PBEsol run on beta-NaS (P63/mmc) finished: formation energy = -0.8 eV per atom [measured: formation enthalpy -398 kJ/mol for Na2S2 (powder, 298.15 K, experimental value quoted from the National Bureau of Standards tables)]
PBEsol run on Mn-Fe-Co-Ni compound Mn₆Fe₆CoNi₂ (Cm) (remark: doubtful) finished: formation energy = 0.0 eV per atom
r2SCAN run on La-Pd-In compound LaPd₃In₂ (P6₃/mmc) finished: formation energy = -0.8 eV per atom
PBEsol run on barium silver indium selenide (BaAg₂InSe₄) (I4̄2m) finished: formation energy = -0.7 eV per atom
PET-OMat-S (machine-learned potential) run on W-Co compound W₂Co₃ (Fdd2) finished: formation energy = 0.1 eV per atom
r2SCAN+rVV10 run on uranium boride (UB₁₂) (Fm3̄m) finished: formation energy = -0.3 eV per atom [measured: formation enthalpy -103.5 kcal/mol, or -0.3452 eV/atom (298 K)]
optPBE-vdW run on copper germanide (Cu₃Ge) (Pm3̄m) (remark: doubtful: it includes the strain energy of another functional's geometry) finished: formation energy = 0.1 eV per atom
MACE-MPA-0+D3(BJ) (machine-learned potential) run on strontium lead tin oxide (Sr₂PbSnO₆) (P2₁/c) finished: formation energy = -2.2 eV per atom
r2SCAN run on Sc2NiPtPd2ZnCd (I212121) finished: formation energy = -0.7 eV per atom
BEEF-vdW run on HCoO2 (R-3m) (remark: doubtful: it includes the strain energy of another functional's geometry) finished: formation energy = -1.0 eV per atom
LDA run on W₂Co₄Si₃Ge (Amm2) finished: formation energy = -0.2 eV per atom
r2SCAN run on Mo-Ru-Al compound MoRu₆Al₅ (Immm) finished: formation energy = -0.7 eV per atom